Computed values

Q: What does r2SCAN meta-GGA give for orthorhombic Nb₃TiCN₂ in Imm2, orthorhombic?
A: The intrinsic resistivity at 300 K is 66.3 uOhm cm.

Task: estimate the r2SCAN meta-GGA result for tetragonal ScRuCo₂C in P4/mmm, tetragonal (ε_biax = -1% in the (001) plane).
Answer: density of electronic states g(E) within roughly 0.2 eV on either side of the Fermi level 0.421 states/eV per atom, spin polarization near the Fermi level -10.55 %, highest spin moment of any atom 0.910 Bohr magnetons, elastic strain energy 3.157 meV/atom and mean in-plane stress (negative in compression) -3.970 GPa

Q: What does SCAN give for tetragonal VSe₄ in P4/mcc, tetragonal?
A: The density of electronic states g(E) within roughly 0.2 eV on either side of the Fermi level is 0.309 states/eV per atom.

Task: estimate the optB88-vdW result for tetragonal HfZrSi₂As₂ in P4mm, tetragonal (remark: doubtful).
Answer: density of electronic states g(E) within roughly 0.2 eV on either side of the Fermi level 0.344 states/eV per atom

Q: What does DFT (PBEsol) give for Ba2MgCd3Ge4 in C222 (-0.5% biaxial strain in the (001) plane) (remark: doubtful)?
A: The density of electronic states g(E) within roughly 0.2 eV on either side of the Fermi level is 0.379 states/eV per atom.

Task: estimate the HSE06 hybrid DFT result for cubic Tl₂CdZnF₆ in Fm-3m, cubic (remark: without LO-TO splitting).
Answer: highest Γ-point phonon frequency 481 cm^-1

Q: What does r2SCAN meta-GGA give for rhombohedral Mg₂Cd₃Se₃Te₂ in R3m, rhombohedral (under uniaxial strain of -3.6% in the [0001] direction) (remark: without LO-TO splitting)?
A: The highest Γ-point phonon frequency is 319 cm^-1.

Task: estimate the r2SCAN+rVV10 result for Sn2PtS3Se3 in P3m1 (-1.2% uniaxial strain along [0001]).
Answer: atomic volume 22.9 Å^3/atom

Task: estimate the vdW-DF3-opt1 result for tetragonal LaIr₂B₂C in I4/mmm, tetragonal.
Answer: density of electronic states g(E) within roughly 0.2 eV on either side of the Fermi level 0.395 states/eV per atom

Q: What does r2SCAN meta-GGA give for rhombohedral MgHg₆Se₅Te₂ in R3m, rhombohedral (ε_biax = -1.6% in the (0001) plane) (remark: without LO-TO splitting)?
A: The highest Γ-point phonon frequency is 311 cm^-1.

When unstrained Ni3Sn (P63/mmc) is measured, the band gap is 0 eV (a metal, no gap).
Q: What does r2SCAN+rVV10 give for hexagonal Ni₃Sn in P6₃/mmc, hexagonal (ε_biax = -1.6% in the (10-10) plane)?
A: The computed electronic band gap is 0.00 eV.

Q: What does DFT (PBEsol) give for α-SnS in Pnma, orthorhombic (under uniaxial strain of -2% in the [001] direction) (remark: doubtful: it relaxed to a cell whose proportions differ from the given one's by over 8%)?
A: The elastic strain energy is 0.790 meV/atom and the axial stress under uniaxial loading (tensile positive) is -0.552 GPa.

Task: estimate the DFT (PBEsol) result for Ag2ZnSiS2TeSe in P1.
Answer: formation energy per atom -0.34 eV per atom

In the lab, unstrained TiO2 (rutile, P42/mnm) shows a static permittivity of 100 (298 K).
Q: What does r2SCAN+D3(BJ) give for baddeleyite-type TiO2 in P21/c (+4.5% shear strain between [100] and [010])?
A: The static dielectric constant ε_0 is 26.6.

Task: estimate the MACE-MPA-0 (machine-learned potential) result for monoclinic Cu₂ZnSnSeSTe₂ in Cm, monoclinic.
Answer: formation energy per atom -0.32 eV per atom

Task: estimate the PET-OMAD-S (machine-learned potential) result for tetragonal KRbAu₂ in P4/mmm, tetragonal.
Answer: bulk modulus B 16 GPa

Q: What does PBEsol+DMFT give for orthorhombic LaNi₂PC in Cmcm, orthorhombic?
A: The maximum PM-phase persistent d-shell moment is 0.075 Bohr magnetons, the highest instantaneous on-site magnetic moment of the d electrons is 1.065 Bohr magnetons and the quasiparticle mass enhancement is 1.203.

Q: What does DFT (PBEsol) give for tetragonal PbSiGe₆ in I-4, tetragonal (under biaxial strain of +3% in the (001) plane, other dimensions fixed)?
A: The lowest zone-center optical phonon frequency (negative if imaginary) is 58.67 cm^-1.

Q: What does WC give for Ni5InTe in P4/mmm?
A: The density of electronic states g(E) within roughly 0.2 eV on either side of the Fermi level is 0.601 states/eV per atom.

Q: What does MS0 give for tetragonal HfZrV₂Si₂ in I4mm, tetragonal (remark: doubtful: it includes the strain energy of another functional's geometry)?
A: The formation energy per atom is -0.67 eV per atom.

Q: What does r2SCAN meta-GGA give for SrCa3O4 in Pm-3m?
A: The atomic volume is 14.7 Å^3/atom.

Q: What does r2SCAN+D3(BJ) give for monoclinic LaBiO₂Se in P2₁/m, monoclinic (under uniaxial strain of +3% in the [001] direction)?
A: The mean clamped-ion dielectric constant is 6.551 and the isotropically averaged refractive index n(λ → ∞) is 2.560.

Task: estimate the PET-MAD-S 1.6 (machine-learned potential) result for hexagonal Al₅C₃N in P6₃mc, hexagonal (ε_biax = +3% in the (10-10) plane).
Answer: elastic strain energy 21.14 meV/atom and mean in-plane stress (negative in compression) 9.608 GPa

Task: estimate the r2SCAN+rVV10 result for CdZn4Se4Te in Imm2 (at 0.5 GPa).
Answer: atomic volume 24.4 Å^3/atom